Simulation summary

PET-OMat-S (machine-learned potential) run on ordered Cu₂GeTe₀.₅S₀.₅Se₂ in Cm, No. 8, biaxially strained by -2% in the (010) plane finished: volume per atom = 22 Å^3/atom
Stillinger-Weber (force field) run on ordered Cd₀.₄Zn₀.₆S₀.₄Te₀.₆ in R3m, No. 160, biaxially strained by +2% in the (0001) plane finished: volume per atom = 27 Å^3/atom
HSE06 run on CoWAs₂ in P6₃/mmc, No. 194 finished: volume per atom = 15 Å^3/atom
PET-OMat-S (machine-learned potential) run on SrHg₂Ga₂ in P4/nmm, No. 129, biaxially strained by -2% in the (110) plane finished: volume per atom = 25 Å^3/atom
SevenNet-l3i5 (machine-learned potential) run on ordered HgGeP₀.₅As₁.₅ in P1, No. 1 finished: volume per atom = 26 Å^3/atom
SevenNet-0+D3(BJ) (machine-learned potential) run on HgIn₂S₄ in I4̄, No. 82 finished: volume per atom = 25 Å^3/atom; vs observed: HgIn2S4 (Fd-3m): volume = 22.57 Å³/atom (diffraction)
rev-vdW-DF2 run on Nb₃SnS₅Se₃ in P3m1, No. 156, under an applied pressure of 1.5 GPa finished: volume per atom = 20 Å^3/atom
PBEsol run on CaCrO₂ in P4/mmm, No. 123 (remark: not the ground state) finished: volume per atom = 12 Å^3/atom
HSE06 run on ScZr₂Au₃Al₃ in Amm2, No. 38, biaxially strained by +2% in the (001) plane finished: volume per atom = 19 Å^3/atom
vdW-DF run on Cs₃NbO₄ in Imm2, No. 44 finished: volume per atom = 28 Å^3/atom
MS-PBEl run on LaAuO₃ in Pm3̄m, No. 221 finished: volume per atom = 14 Å^3/atom; vs observed: LaAuO3 (Pbcm): volume = 15.02 Å³/atom (diffraction)
PBEsol run on Mg4Hf4Cu3AgIn4 in P-43m finished: volume per atom = 19 Å^3/atom
LDA run on Au₅Zn in P6̄2m, No. 189 finished: volume per atom = 16 Å^3/atom
PBEsol run on Pb₃Sn₂CdTe₆ in C2/m, No. 12 finished: volume per atom = 32 Å^3/atom
r2SCAN run on In₄N₃P in Cm, No. 8, biaxially strained by +2.4% in the (001) plane finished: volume per atom = 18 Å^3/atom
AM05 run on BaSrAgBi in F4̄3m, No. 216 finished: volume per atom = 34 Å^3/atom
r²SCAN+D3(BJ) run on C₆H₉N₃S₂ in P2₁, No. 4 finished: volume per atom = 11 Å^3/atom
SevenNet-0 (machine-learned potential) run on ordered AgAlS₀.₅Te₁.₅ in P1, No. 1 finished: volume per atom = 29 Å^3/atom
SOGGA run on BaO₆ in C2/c, No. 15 finished: volume per atom = 15 Å^3/atom
r2SCAN run on C14 Laves phase TiCr₂, biaxially strained by -1% in the (0001) plane finished: volume per atom = 13 Å^3/atom; vs observed: unstrained TiCr2 (P63/mmc): volume = 14.05 Å³/atom (diffraction)
rigid-ion Morse (force field) run on Mg2ZnO3 in I4/mmm, +1% biaxial strain in the (100) plane finished: volume per atom = 9 Å^3/atom
r2SCAN run on ordered Hg₀.₇₅Zn₀.₂₅S₀.₅Se₀.₅ in Cmm2, No. 35, uniaxial strain ε = -3% along [100] finished: volume per atom = 26 Å^3/atom
SevenNet-l3i5 (machine-learned potential) run on Cu₂Se in Cmcm, No. 63 finished: volume per atom = 18 Å^3/atom; vs observed: Cu2Se (F-43m): volume = 16.60 Å³/atom (diffraction)
r2SCAN run on Ba₃Sr₃Zn₂CdIn₃ in Imm2, No. 44 finished: volume per atom = 35 Å^3/atom
HSE06 run on TaWMo₄RhIr in Pmm2, No. 25 finished: volume per atom = 15 Å^3/atom
HSE12 run on La₂RhCuB₂N₂ in P4̄m2, No. 115 finished: volume per atom = 14 Å^3/atom
HSE06 run on B3 MgTe, under an applied pressure of 1.5 GPa finished: volume per atom = 32 Å^3/atom; vs observed: MgTe (P63mc) at ambient pressure: volume = 33.00 Å³/atom (diffraction)
PBEsol run on ordered MoTa₀.₅Nb₀.₅As₃ in Cm, No. 8 finished: volume per atom = 18 Å^3/atom
rev-vdW-DF2 run on HfPd in P4/nmm finished: volume per atom = 18 Å^3/atom
PET-OMat-S (machine-learned potential) run on La2YAg in I4/mmm finished: volume per atom = 31 Å^3/atom
SevenNet-0 (machine-learned potential) run on MgCu₄P₂ in R3̄m, No. 166, uniaxial strain ε = -1% along [112̄0] finished: volume per atom = 14 Å^3/atom
PBEsol run on AuIn in Pnma, No. 62, uniaxial strain ε = +1.2% along [100] finished: volume per atom = 21 Å^3/atom